DFT results

hafnium pentatelluride (No. 63); B3LYP; theoretical VBM–CBM gap 0.38 eV; vs measured: band gap = 0.01 eV (single crystal, 15 K, ARPES)
Ti2Pt2Se5Te3 (Pm); HSE; theoretical VBM–CBM gap 0.00 eV
IrMoNi (No. 11); SOGGA; theoretical VBM–CBM gap 0.00 eV
Ag$_{3}$AsCa$_{3}$P$_{2}$ (No. 174); GGA-PBEsol; theoretical VBM–CBM gap 0.00 eV
Sc2Ga4AlInO12 (C2), +2% uniaxial strain along [100], other dimensions held; GGA-PBEsol; theoretical VBM–CBM gap 2.63 eV
Ba2InSbP (P21/m), at 1 GPa; HSE; theoretical VBM–CBM gap 0.00 eV
Cs$_{3}$FO$_{4}$S (No. 215); MGGAC; theoretical VBM–CBM gap 5.76 eV
yttrium scandate (No. 62), -1% uniaxial deformation along [001]; r²SCAN; theoretical VBM–CBM gap 5.12 eV; vs measured: YScO3 (phase not stated): band gap = 5.8 eV (film, co-sputtered on Ge)
AsCa$_{2}$H (No. 129), at the lattice parameters of Ca$_{2}$SbH; HSE; theoretical VBM–CBM gap 1.46 eV
delafossite PdCoO2 (R-3m); AM05; theoretical VBM–CBM gap 0.00 eV; vs measured: band gap = 0 eV (delafossite, metallic, no gap)
trititanium aluminide (No. 194), -1.2% (10$\bar{1}$0) biaxial strain; HISS; theoretical VBM–CBM gap 0.00 eV; vs measured: unstrained Ti3Al (P63/mmc): band gap = 0 eV (metallic, no gap)
1T-silicon ditelluride, ε = +3% along [11$\bar{2}$0], all other strain components zero; DFT-LDA; theoretical VBM–CBM gap 0.00 eV
AgCo$_{3}$Ni$_{2}$Ta$_{2}$ (No. 65); AM05; theoretical VBM–CBM gap 0.00 eV
tetragonal SZO (No. 140), at a pressure of 3 GPa; r²SCAN; theoretical VBM–CBM gap 4.27 eV
Al$_{2}$Nb$_{5}$W (No. 115); GGA-PBEsol; theoretical VBM–CBM gap 0.00 eV
C6H10Cl4N4Pt (P-1), at 6 GPa; r2SCAN+D3(BJ); theoretical VBM–CBM gap 2.59 eV
AuBiPd$_{5}$ (No. 123); HSE; theoretical VBM–CBM gap 0.00 eV
BaSrNi2Zn2Ge4 (C222), at 4 GPa; HSE; theoretical VBM–CBM gap 0.00 eV
bismuth (No. 62), P21/m symmetry prior to optimization; PBEsol+D3; theoretical VBM–CBM gap 0.00 eV; vs measured: Bi (phase not stated): band gap = 0.8 eV (monolayer, planar honeycomb bonded to SiC(0001), topologically nontrivial gap)
Au$_{3}$BrI$_{2}$ (No. 44); HSE; theoretical VBM–CBM gap 1.05 eV
PdV$_{5}$ (No. 12); r²SCAN; theoretical VBM–CBM gap 0.00 eV
Pb2CdSnS4 (Pmm2); SCAN; theoretical VBM–CBM gap 0.00 eV
Au$_{2}$Mg$_{3}$Zn (No. 65), -3% uniaxial deformation along [010]; TPSS; theoretical VBM–CBM gap 0.00 eV
Hg$_{2}$Mg$_{3}$STe$_{4}$ (No. 160), +1% uniaxial deformation along [1$\bar{1}$00]; WC; theoretical VBM–CBM gap 0.48 eV